Calculated properties

formula; space group; theory; remark; result; expt.
rock-salt NaBr; Fm-3m; LDA; -; formation energy -1.58 eV per atom; formation enthalpy = -1.871 eV/atom (compiled standard enthalpy)
SrIn2As2; P63/mmc; LAK; -; average volume per atom 30.0 Å³ per atom; -
GdRh; Pm-3m; GGA-PBEsol; -; "local spin moment on Gd 6.95 μB; local spin moment on Rh 0.07 μB"; -
fluorite-type SrCl2; Fm-3m; HSE06+D3; -; TO phonon frequency at Γ 148 cm-1; zone-centre TO phonon = 148 cm⁻¹ (fluorite, 298 K)
Ni2Si; Pnma; BEEF-vdW; -; "isotropic modulus of rigidity 61.0 GPa; E (polycrystalline average) 165 GPa; isotropic transverse contraction ratio 0.352; elastic modulus C11 207 GPa; elastic modulus C12 144 GPa; elastic modulus C13 139 GPa"; Young's modulus = 160.88 GPa
Nb2C; Pnma; PBE0; -; "unit-cell edge length a 10.912 Å; length of lattice vector b 3.067 Å; c 4.963 Å"; -
full-Heusler Ni2ZrSn; -; PBE+D3; -; "longitudinal sound speed 5.08 km/s; transverse speed of sound 2.44 km/s; Debye characteristic temperature 325 K"; Debye temperature = 318 K (Heusler)
Ce7Ni3; P63mc; LDA; it relaxed far from the starting structure; local spin moment on Ce 0.00 μB; -